| crystal | symmetry | case | lab value | theory | remark | result |
|---|---|---|---|---|---|---|
| niningerite (MgS) | - | neutral Mg vacancy defect (v_Mg), simulation box of 54 atoms | - | r2SCAN meta-GGA | doubtful: the moment doesn't fit the electron count, so bands are partly filled on this k-mesh | net spin moment of the cell 1.246 μB; largest spin moment on one atom 0.089 μB |
| HfTiO4 (hafnium titanium oxide) | I-4m2 | - | HfTiO4 (orthorhombic, Pbcn): optical gap = 3.42 eV (film, annealed, indirect allowed transition, XPS Hf:Ti 0.38:0.62, optical absorption) | B3LYP | - | theoretical widest gap near the Fermi level 4.025 eV; theoretical gap between filled and empty levels 4.025 eV |
| CuPt-ordered In2AsSb | - | - | - | GGA-PBEsol | - | density of states within about 0.4 eV of the Fermi level 0.066 states/eV per atom |
| MoS2 (molybdenum sulfide) | - | neutral Mo vacancy defect (v_Mo) in a sheet, simulation box of 36 atoms | - | HSE06 hybrid DFT | - | electron affinity 5.53 eV |
| PtTe2 | P-3m1 | (11-20) surface, 4.1 Å film | PtTe2 (1T, P-3m1): work function = 4.65 eV (single crystal, (001) face, ultraviolet photoelectron spectroscopy) | GGA-PBEsol | - | work function 4.24 eV |
| PtSeTe | Cm | - | - | rev-vdW-DF2 | - | density of states within about 0.2 eV of the Fermi level 0.360 states/eV per atom |
| Al2AsP | Pmc21 | - | - | GGA-PBEsol | - | density 3.066 g/cm³; mean distance to the nearest neighbour 2.391 Å; mean distance from As to its 4 nearest neighbours 2.450 Å; mean distance from P to its 4 nearest neighbours 2.378 Å |
| HfTiSe4 (hafnium titanium selenide) | P-3m1 | substitutional Bi impurity at the Se site (Bi_Se) (next to 3 Ti), 1 of 16 replaced | - | r²SCAN+D3(BJ) | - | substitution energy 2.18 eV |
| SnBiInTe4 (tin bismuth indium telluride) | R3m | freestanding sheet, thickness 1 layer | - | PET-OMat-S (machine-learned potential) | doubtful: it includes the strain energy of another functional's geometry | energy of formation -0.25 eV per atom |
| Pt3Pd2 | R-3m | (10-11) surface, 7.1 Å film | - | GGA-PBE | - | density of states within about 0.2 eV of the Fermi level 1.796 states/eV per atom |
| B2AsSb | P3m1 | - | - | PBEsol+D3(BJ) | - | theoretical band gap 0.66 eV |
| intermetallic NaGa4 | I4/mmm | - | a = 4.226, c = 11.263 Å | GGA-PBEsol | - | lattice constant a 4.201 Å; lattice constant c 11.25 Å |
| Cu2Sb-type MnAlGe | P4/nmm | (100) surface, 9.6 Å film | - | GGA-PBEsol | - | density of states within about 0.2 eV of the Fermi level 0.558 states/eV per atom; spin polarisation near the Fermi level -13.31 %; largest spin moment on one atom 2.522 μB |
| Ta3AlC2 MAX phase | - | substitutional Ga impurity at the Al site (Ga_Al), 1 of 8 replaced | - | DFT-LDA | - | substitution energy 0.02 eV |
| MnSnGe (manganese tin germanide) | P4/nmm | (100) face, film 10.8 angstroms in thickness | - | DFT-LDA | not the ground state; doubtful: it includes the strain energy of another functional's geometry | surface energy 0.99 J/m² |
| MoSTe | R3m | As substituting for S, 14.3% As | - | DFT-LDA | - | theoretical widest gap near the Fermi level 0.236 eV; theoretical gap between filled and empty levels 0.000 eV |
| Hg2ZnTe3 (mercury zinc telluride) | Imm2 | - | - | MACE-MPA-0 (machine-learned potential) | - | volume 34.5 Å³ per atom |
| CdZn2S2Se | I-4m2 | neutral interstitial Cu atom (Cu_i), 30-atom host supercell, chemical potentials taken from the elemental phases | - | r2SCAN meta-GGA | - | defect formation energy 2.65 eV |
| TiSnSi2O8 | P3 | - | - | MS2 | doubtful: it includes the strain energy of another functional's geometry | energy of formation -2.55 eV per atom |
| orthorhombic Cd2SnO4 (010) surface | - | film 10.0 angstroms in thickness | - | GGA-PBEsol | - | ionization potential 5.96 eV |
| LaYO3 (lanthanum yttrium oxide) | P3m1 | (11-20) face, film 7.6 angstroms in thickness | - | vdW-DF-cx | - | electron affinity 1.87 eV |
| MgLa2Ni2 | P4/mbm | neutral Ni vacancy, 30-atom cell, from the pure elements | - | r²SCAN+rVV10 | doubtful: it includes the strain energy of another functional's geometry | defect formation energy 0.44 eV |
| 1T-Nb2CS2 | - | - | - | PET-OMat-S (machine-learned potential) | doubtful: it includes the strain energy of another functional's geometry | energy of formation -0.86 eV per atom |
| Ti4C3N | Pm-3m | substitutional Zr impurity at the Ti site (Zr_Ti) (next to 4 C and 2 N), 1 of 16 replaced | - | GGA-PBEsol | - | substitution energy 0.49 eV |
| L10 NiFe | P4/mmm | Cr substituting for Fe, 12.5% Cr | - | GGA-PBE | doubtful | density of states within about 0.4 eV of the Fermi level 0.790 states/eV per atom; spin polarisation near the Fermi level -38.73 %; net spin moment of the cell 19.79 μB; largest spin moment on one atom 2.657 μB |
| L10-ordered MnGa | - | substitutional Mo impurity at the Mn site (Mo_Mn), doped with 25% molybdenum and biaxially strained by +1.5% in the (001) plane | - | GGA-PBEsol | - | density of states within about 0.4 eV of the Fermi level 0.573 states/eV per atom; spin polarisation near the Fermi level -11.60 %; net spin moment of the cell 8.672 μB; largest spin moment on one atom 2.708 μB |
| CdInAlO4 (cadmium indium aluminum oxide) | R3m | (11-20) face, film 6.7 angstroms in thickness | - | HSE06 hybrid DFT | - | theoretical smallest direct gap 2.682 eV |
| SnSiC2 (11-20) surface | R3m | film 10.0 angstroms in thickness | - | r2SCAN meta-GGA | - | theoretical band gap 0.60 eV |
| Sr4CuCoN4 (strontium copper cobalt nitride) | C2/m | (100) face, film 18.6 angstroms in thickness | - | GGA-PBEsol | - | surface energy 0.67 J/m² |
| vacancy-ordered double perovskite Cs2MoCl6 | Fm-3m | (111) surface, 18.4 Å film | - | GGA-PBE | - | density of states within about 0.2 eV of the Fermi level 0.781 states/eV per atom; spin polarisation near the Fermi level 100 %; largest spin moment on one atom 1.343 μB |
| WP | - | (100) film, about 9 Å thick | - | AM05 | - | density of states within about 0.2 eV of the Fermi level 0.561 states/eV per atom |
| Li2PtF6 (lithium platinum fluoride) | P42/mnm | (001) face, film 13.7 angstroms in thickness | - | rSCAN | - | electron affinity 4.68 eV |